First-principles data

## ZrSnO4 [Cmmm], -3% biaxial strain in the (010) plane
DFT-PBEsol results
remark: without LO-TO splitting
highest Γ-point phonon frequency: 820 cm^-1

## MgZnSe₂ [P3m1], +1% uniaxial strain along [1-100]
PBEsol+U results
remark: without LO-TO splitting
highest Γ-point phonon frequency: 291 cm^-1

## B2 CoAl [Pm-3m], at 1.5 GPa
PET-OMAD-S (machine-learned potential) results
remark: without LO-TO splitting
highest Γ-point phonon frequency: 341 cm^-1

## Hf₄TiWSi₂O₁₆ [P4̄m2]
PET-OMat-S (machine-learned potential) results
remark: without LO-TO splitting
highest Γ-point phonon frequency: 979 cm^-1

## AuCu3-type YSn3 [Pm-3m], -3.6% uniaxial strain along [111]
DFT-PBEsol results
remark: without LO-TO splitting
highest Γ-point phonon frequency: 168 cm^-1

## HfN [P6₃/mmc]
DFT-PBE results
remark: without LO-TO splitting
highest Γ-point phonon frequency: 644 cm^-1

## CdZnSeTe [P3m1], -0.5% biaxial strain in the (0001) plane
DFT-PBE results
remark: without LO-TO splitting
highest Γ-point phonon frequency: 196 cm^-1

## chalcopyrite MgSiAs₂
DFT-r2SCAN results
remark: without LO-TO splitting
highest Γ-point phonon frequency: 393 cm^-1

## MgIn₃ [Pm3̄m]
DFT-PBEsol results
remark: without LO-TO splitting
highest Γ-point phonon frequency: 165 cm^-1

## layered LiCoO₂, -1% biaxial strain in the (11-20) plane
PET-MAD-S 1.6 (machine-learned potential) results
remark: without LO-TO splitting
highest Γ-point phonon frequency: 605 cm^-1
experiment: unstrained LiCoO2 (rhombohedral layered, R-3m): highest zone-centre phonon = 595 cm⁻¹ (Raman spectroscopy)

## SnSeTe, sheet
DFT (LDA) results
remark: without LO-TO splitting
highest Γ-point phonon frequency: 230 cm^-1

## YZnSn [Ima2]
SevenNet-0 (machine-learned potential) results
remark: doubtful: it relaxed to a cell whose proportions differ from the given one's by over 8%; without LO-TO splitting
highest Γ-point phonon frequency: 186 cm^-1